DFT results

DFT (LDA) predicts that α-MnTe (P63/mmc, No. 194) (+0.8% biaxial strain in the (0001) plane) has a V/N of 18.5 Å³/atom. Experiment gives unstrained MnTe (P63/mmc) a volume of 25.20 Å³/atom (diffraction).